[r2SCAN] tetragonal AgCd2InS4 (I-42m): calculated Eg^dir = 1.11 eV
[HSE06] tetragonal MnAlSi (I4mm): calculated Eg^dir = 2.32 eV
[HSE06] orthorhombic CaMgGeO4 (Pnma): calculated Eg^dir = 5.59 eV, calculated SOC-corrected band gap = 5.58 eV, mass per unit volume = 3.71 g/cm³, signed distance to the hull of all other phases (positive above) = -6 meV per atom
[HSEsol] orthorhombic Li2SnTeO6 (Pnn2): calculated Eg^dir = 4.43 eV, calculated SOC-corrected band gap = 4.44 eV, mass per unit volume = 5.55 g/cm³, signed distance to the hull of all other phases (positive above) = -13 meV per atom; vs measured: band gap 4.0 eV
[r2SCAN+rVV10] tetragonal CaLa2Te4 (I-42d): calculated Eg^dir = 1.55 eV
[HSE06] CsMg4Sb2P (P4/mmm): calculated Eg^dir = 1.35 eV
[HSE06] tetragonal Ba2AgScO4 (P4/mmm): calculated Eg^dir = 3.30 eV, calculated SOC-corrected band gap = 3.11 eV
[HSE06] orthorhombic MgZr2O5 (Cmcm): calculated Eg^dir = 6.16 eV
[r2SCAN+U] Sr2Cu3O5 (Cmmm): calculated Eg^dir = 1.59 eV
[HSE06] cubic CuIn5S8 (F-43m): calculated Eg^dir = 1.24 eV; vs measured: CuIn5S8 (alloy, Fd-3m): smallest direct gap 1.62 eV (300 K, photoresponse edge of a surface barrier)
[HSE06] beta-GaSe: calculated Eg^dir = 1.88 eV; vs measured: smallest direct gap 1.97 eV (powder, diffuse reflectance)
[HSE06] gamma-Ag2WO4 (Fd-3m): calculated Eg^dir = 3.36 eV, mass per unit volume = 7.33 g/cm³, signed distance to the hull of all other phases (positive above) = 7 meV per atom; vs measured: band gap 3.21 eV (powder, diffuse reflectance); Ag2WO4 (high-temperature, Pnn2): density 7.88 g/cm³
[HSE06] orthorhombic NbV3O8 (Amm2): calculated Eg^dir = 2.07 eV, calculated SOC-corrected band gap = 1.97 eV, mass per unit volume = 4.97 g/cm³, signed distance to the hull of all other phases (positive above) = 27 meV per atom
[HSE06] tetragonal AgCuHgSnS4 (I-4): calculated Eg^dir = 0.93 eV, calculated SOC-corrected band gap = 0.93 eV, mass per unit volume = 5.54 g/cm³, signed distance to the hull of all other phases (positive above) = 0 meV per atom
[HSEsol] CuAu-ordered InGaSb2: calculated Eg^dir = 0.43 eV, calculated SOC-corrected band gap = 0.17 eV, mass per unit volume = 5.75 g/cm³, signed distance to the hull of all other phases (positive above) = 17 meV per atom; vs measured: Ga0.5In0.5Sb (alloy, F-43m): band gap 0.34 eV
[HSE06+D3] AgMg2AlS4 (I-42m): calculated Eg^dir = 3.90 eV, mass per unit volume = 3.06 g/cm³, signed distance to the hull of all other phases (positive above) = 51 meV per atom